Zn3Se2Te in Pmm2 was studied in DFT (PBEsol), where its ρ<sub>calc</sub> equals 5.524 g/cc, its mean nearest-neighbour distance equals 2.476 Å, its a equals 4.092 Å, its lattice parameter b equals 12.28 Å, its lattice parameter c equals 5.761 Å and its mean Zn-site bond distance (CN = 4) equals 2.505 Å.
Na2ScPS4 in P2/m was studied in r2SCAN meta-GGA, where its ρ<sub>calc</sub> equals 2.675 g/cc, its mean nearest-neighbour distance equals 2.600 Å, its a equals 6.448 Å, its lattice parameter b equals 3.689 Å, its lattice parameter c equals 6.863 Å and its ∠(a, c) of the conventional cell equals 108.0 deg.
hexagonal CaO in P6<sub>3</sub>/mmc, #194 was studied in r2SCAN meta-GGA, where its ρ<sub>calc</sub> equals 2.816 g/cc, its mean nearest-neighbour distance equals 2.307 Å, its a equals 3.996 Å, its lattice parameter c equals 4.782 Å and its mean Ca-site bond distance (CN = 5) equals 2.341 Å. Experimentally, CaO (Fm-3m) has a density of 3.35 g/cm³ (theoretical density).
In2Al2P3As in Amm2 was studied in r2SCAN meta-GGA, where its ρ<sub>calc</sub> equals 3.976 g/cc, its mean nearest-neighbour distance equals 2.439 Å, its a equals 4.059 Å, its lattice parameter b equals 8.090 Å, its lattice parameter c equals 11.48 Å and its mean As-site bond distance (CN = 4) equals 2.520 Å.
Within DFT (PBEsol), rhombohedral Y<sub>2</sub>TeH<sub>4</sub> in R-3m, #166 is found to have a ρ<sub>calc</sub> of 5.530 g/cc, a mean nearest-neighbour distance of 2.326 Å, an a of 3.796 Å, a lattice parameter c of 22.34 Å and a mean Y-site bond distance (CN = 7) of 2.273 Å.
monoclinic TiZr<sub>2</sub>Zn<sub>3</sub>N<sub>6</sub> in C2/m, #12 was studied in r2SCAN meta-GGA, where its ρ<sub>calc</sub> equals 6.306 g/cc, its a equals 5.435 Å, its lattice parameter b equals 9.765 Å, its lattice parameter c equals 5.169 Å, its ∠(a, c) of the conventional cell equals 101.4 deg and its mean Zn-site bond distance (CN = 6) equals 2.328 Å.
A15 V3Sb in Pm-3n was studied in r2SCAN meta-GGA, where its ρ<sub>calc</sub> equals 7.729 g/cc, its mean nearest-neighbour distance equals 2.525 Å, its a equals 4.905 Å and its mean Sb-site bond distance (CN = 12) equals 2.742 Å. When it is measured, a = 4.94 Å (diffraction).
rhombohedral Al<sub>7</sub>P<sub>3</sub>As<sub>4</sub> in R3m, #160 was studied in r2SCAN meta-GGA, where its ρ<sub>calc</sub> equals 3.156 g/cc, its mean nearest-neighbour distance equals 2.407 Å, its a equals 3.954 Å and its mean Al-site bond distance (CN = 4) equals 2.422 Å.
Within r2SCAN meta-GGA, rhombohedral Al<sub>5</sub>N<sub>3</sub>P<sub>2</sub> in R-3m, #166 is found to have a ρ<sub>calc</sub> of 3.639 g/cc, a mean nearest-neighbour distance of 2.197 Å, an a of 3.047 Å, a lattice parameter c of 40.67 Å and an avg. 1NN shell distance (Al site) of 2.182 Å.
BaZrN2 in R-3m was studied in r2SCAN meta-GGA, where its ρ<sub>calc</sub> equals 6.687 g/cc, its mean nearest-neighbour distance equals 2.419 Å, its a equals 3.416 Å, its lattice parameter c equals 18.91 Å and its minimum Zr–neighbor distance d<sub>min</sub> equals 2.292 Å.
trigonal HgPbSe<sub>2</sub> in P3m1, #156 was studied in r2SCAN meta-GGA, where its ρ<sub>calc</sub> equals 6.902 g/cc, its mean nearest-neighbour distance equals 2.761 Å, its a equals 4.386 Å, its lattice parameter c equals 16.34 Å and its mean Pb-site bond distance (CN = 4) equals 2.969 Å.
half-Heusler PtScSb (-3% equibiaxial strain in (110)) was studied in r2SCAN meta-GGA, where its ρ<sub>calc</sub> equals 9.715 g/cc, its mean nearest-neighbour distance equals 2.685 Å, its distance from scandium to the closest atom in its first coordination shell equals 2.683 Å, its distance from scandium to the furthest atom in its first coordination sphere equals 2.757 Å and its lattice strain Δd/d<sub>0</sub> of the (110) planes equals 2.362 %.
Within HSE06+D3, trigonal Si<sub>2</sub>SeS<sub>3</sub> in P-3m1, #164 is found to have a ρ<sub>calc</sub> of 3.339 g/cc, a mean nearest-neighbour distance of 2.315 Å, an a of 6.611 Å, a lattice parameter c of 6.080 Å, a mean nearest-neighbour (NN) distance of sulfur for a coordination number of 3 of 2.299 Å and a mean nearest-neighbour (NN) distance of selenium for a coordination number of 3 of 2.410 Å.
hexagonal GaInSb in P6<sub>3</sub>/mmc, #194 was studied in r2SCAN meta-GGA, where its ρ<sub>calc</sub> equals 6.954 g/cc, its mean nearest-neighbour distance equals 3.044 Å, its a equals 5.147 Å, its lattice parameter c equals 6.377 Å, its mean nearest-neighbour (NN) distance of indium for a coordination number of 11 equals 3.339 Å and its mean nearest-neighbour (NN) distance of gallium for a coordination number of 11 equals 3.229 Å.
tetragonal AlCu<sub>2</sub>Pt in P4/mmm, #123 was studied in r2SCAN meta-GGA, where its ρ<sub>calc</sub> equals 11.16 g/cc, its mean nearest-neighbour distance equals 2.597 Å, its a equals 3.672 Å, its lattice parameter c equals 3.851 Å and its mean Cu-site bond distance (CN = 13) equals 2.719 Å.
Within r2SCAN meta-GGA, trigonal Cu<sub>2</sub>NaKTe<sub>2</sub> in P-3m1, #164 is found to have a ρ<sub>calc</sub> of 4.714 g/cc, a mean nearest-neighbour distance of 2.841 Å, an a of 4.414 Å, a lattice parameter c of 9.277 Å and a mean Cu-site bond distance (CN = 3) of 2.550 Å.
Al2S2Se in I41md was studied in r2SCAN meta-GGA, where its ρ<sub>calc</sub> equals 2.664 g/cc, its mean nearest-neighbour distance equals 2.287 Å, its a equals 6.864 Å, its lattice parameter c equals 10.43 Å and its mean nearest-neighbour (NN) distance of aluminum for a coordination number of 4 equals 2.307 Å.
tetragonal GaAgSe<sub>2</sub> in P-4m2, #115 was studied in r2SCAN meta-GGA, where its ρ<sub>calc</sub> equals 5.614 g/cc, its mean nearest-neighbour distance equals 2.488 Å, its a equals 3.954 Å, its lattice parameter c equals 6.350 Å and its minimum Ag–neighbor distance d<sub>min</sub> equals 2.638 Å. Experimentally, GaAgSe2 (chalcopyrite, I-42d) has a density of 5.84 g/cm³ (X-ray).
Within r2SCAN meta-GGA, orthorhombic CuNi<sub>3</sub>Ti<sub>4</sub> in Pmmm, #47 is found to have a ρ<sub>calc</sub> of 6.600 g/cc, a mean nearest-neighbour distance of 2.568 Å, an a of 3.024 Å, a lattice parameter b of 4.238 Å, a lattice parameter c of 8.463 Å and a mean Ni-site bond distance (CN = 8) of 2.596 Å.
Within r2SCAN meta-GGA, LaAg2Zn in R-3m is found to have a ρ<sub>calc</sub> of 7.707 g/cc, a mean nearest-neighbour distance of 2.833 Å, an a of 4.620 Å, a lattice parameter c of 14.69 Å and a mean La-site bond distance (CN = 14) of 3.373 Å.
Al3NAs2 in P3m1 was studied in r2SCAN meta-GGA, where its ρ<sub>calc</sub> equals 3.689 g/cc, its mean nearest-neighbour distance equals 2.185 Å, its a equals 3.721 Å, its lattice parameter c equals 18.38 Å and its avg. 1NN shell distance (Al site) equals 2.282 Å.
Within r²SCAN+rVV10, triclinic SnC<sub>2</sub>N<sub>2</sub>Te<sub>2</sub> in P-1, #2 is found to have a ρ<sub>calc</sub> of 4.195 g/cc, a mean nearest-neighbour distance of 1.559 Å, an a of 5.176 Å, a lattice parameter b of 6.044 Å, a lattice parameter c of 11.02 Å and an avg. 1NN shell distance (Te site) of 2.014 Å.
tetragonal CuZrTi in I4mm, #107 was studied in r2SCAN meta-GGA, where its ρ<sub>calc</sub> equals 6.517 g/cc, its mean nearest-neighbour distance equals 2.723 Å, its a equals 3.077 Å, its lattice parameter c equals 10.91 Å and its mean Zr-site bond distance (CN = 10) equals 2.978 Å.
Ag4In3GaO8 in P-3m1 was studied in r2SCAN meta-GGA, where its ρ<sub>calc</sub> equals 7.195 g/cc, its mean nearest-neighbour distance equals 2.097 Å, its a equals 3.206 Å, its lattice parameter c equals 25.24 Å and its mean Ag-site bond distance (CN = 2) equals 2.088 Å.